FeGe(OH)6 (P1) was studied in HSEsol, where its cell volume per atom equals 7.3 A^3/atom.

Within r2SCAN, ScAg$_{2}$ (I4/mmm) is found to have a cell volume per atom of 18.6 A^3/atom.

Experimentally, Na2O2 (P-62m) has a volume of 12.48 Å³/atom (diffraction). Na$_{2}$O$_{2}$ (P$\bar{6}$2m) was studied in vdW-DF-cx, where its cell volume per atom equals 12.6 A^3/atom.

Experiment gives FePS3 (C2/m) a volume of 19.73 Å³/atom (diffraction). FePS$_{3}$ (C2/m) was studied in vdW-DF2, where its cell volume per atom equals 21.5 A^3/atom.

Experimentally, Na2S (Fm-3m) has a volume of 23.39 Å³/atom (diffraction). Within PBEsol, cubic Na$_{2}$S is found to have a cell volume per atom of 23.0 A^3/atom.

Measurements on RbCaF3 (Pm-3m) find a volume of 17.56 Å³/atom (diffraction). RbCaF3 (Pm-3m) was studied in r2SCAN+D3, where its cell volume per atom equals 17.4 A^3/atom.

Experimentally, VCo3 (P6/mmm) has a volume of 11.21 Å³/atom (diffraction). VCo3 (P63/mmc) was studied in PET-OMat (a learned potential that was trained on PBE), at its own relaxed structure and not DFT's, where its cell volume per atom equals 10.9 A^3/atom.

Experimentally, Ba2SmInTe5 (Cmc21) has a volume of 35.76 Å³/atom (153 K, diffraction). Within BEEF-vdW, Ba2SmInTe5 (Cmc21) is found to have a cell volume per atom of 38.6 A^3/atom.